Formula	Symmetry	System	Theory	Remark	Result	expt.
PtAg5	P-6m2	-	PET-MAD-S 1.6 (machine-learned potential)	-	volume 17 A^3/atom	-
Zr2CuAs3	P-4m2	-	PBEsol	-	volume 18 A^3/atom	-
HgZn4SSe4	R3m	-	r2SCAN+rVV10	-	volume 23 A^3/atom	-
Hf2WPt	Fm-3m	-	WC	-	volume 18 A^3/atom	-
Sr2MgZnN	P4/mmm	-	MACE-MPA-0 (machine-learned potential)	-	frequency of the lowest Γ-point optical mode (negative values denote imaginary frequencies) 61.04 cm^-1	-
ZnS	R3m	on the lattice of ZnSe	r2SCAN+D3(BJ)-ATM	-	calculated band gap 2.1 eV	unstrained ZnS (phase not stated): band gap 3.54 eV (300 K, direct)
Mg2HgZnTeSe3	Pmm2	-	LDA	-	aggregate compressional wave velocity V_P 3.763 km s⁻¹; speed of sound (shear waves, polycrystal) 1.784 km s⁻¹; Debye temperature derived from elastic moduli 200.6 K	-
NaIrS2	P-3m1	-	HISS	without LO-TO splitting	maximum zone-center phonon frequency (no LO-TO splitting) 358 cm^-1	-
InSeF	C2/m	-	rVV10	-	ΔE_f -1.4 eV atom⁻¹	-
SiO2	P2_1	at 8 GPa	SCAN+rVV10	-	volume 12 A^3/atom	SiO2 (P3221) at ambient pressure: volume 12.56 Å³/atom (298 K, diffraction)
CoAl	P2_13	-	rVV10	-	density of states within about 0.4 eV of the Fermi energy 0.914 states/eV per atom	-
In4PAsSb2	P-42m	-	HSE06	-	calculated band gap 0.2 eV	-
ZnZrF6	R-3	+0.8% uniaxial strain along [0001]	PBEsol	-	volume 16 A^3/atom	-
Lu3RhNi2	P4/mmm	on the lattice of Sc3RhNi2	SevenNet-l3i5 (machine-learned potential)	without LO-TO splitting	maximum zone-center phonon frequency (no LO-TO splitting) 164 cm^-1	-
ScCoNiB2	I-4m2	-	r2SCAN	-	calculated band gap 0.0 eV	-
Ce2O2S	P-3m1	-	MACE-MPA-0 (machine-learned potential)	without LO-TO splitting	maximum zone-center phonon frequency (no LO-TO splitting) 338 cm^-1	-
Be2Hg4TeSe5	Cm	-4.5% biaxial strain in the (001) plane	PBEsol	-	energy relative to the unstrained structure 34.38 meV per atom; average in-plane stress (σ_xx + σ_yy)/2 (tensile > 0) -4.933 GPa	-
Mo5RuPtAl	Pmm2	-	PET-OMat-S (machine-learned potential)	-	bulk modulus B_0 233 GPa	-
Ca2AgInTe4	I-42m	-	LMBJ	-	calculated lowest direct band-gap energy E_dir 2.054 eV	-
AgGaGeSeS3	P1	-	PBEsol	doubtful	directional harmonic mean hole mass ⟨1/m_h*⟩⁻¹ 1.729 m0	-
NbMoN	P4/nmm	-	vdW-DF3-opt2	-	density of states within about 0.2 eV of the Fermi energy 0.307 states/eV per atom	-
LiScAlBiO6	R3	-3% uniaxial strain along [1-100]	DD-r2SCANH	-	calculated band gap 3.6 eV	-
Al6P5As	Pmm2	-	r2SCAN	-	frequency of the lowest Γ-point optical mode (negative values denote imaginary frequencies) 86.35 cm^-1; mean κ_lat (T = 300 K) 53.18 W m⁻¹ K⁻¹; directionally averaged lattice thermal conductivity at 300 K without isotope scattering 53.18 W m⁻¹ K⁻¹	-
K4Pb2S2TeSe	Pm	-	PBEsol	-	directional harmonic mean hole mass ⟨1/m_h*⟩⁻¹ 0.699 m0; shear modulus (VRH average) 6.85 GPa; Young's modulus (Voigt–Reuss–Hill average) 17.70 GPa; ω_max(Γ) of the simulation cell 284.9 cm^-1; ΔH_mix relative to K2PbSSe (P21/m) and K2PbSTe (P21/m) 1.818 meV per atom; Poisson's ratio ν_H in the Hill approximation 0.292	-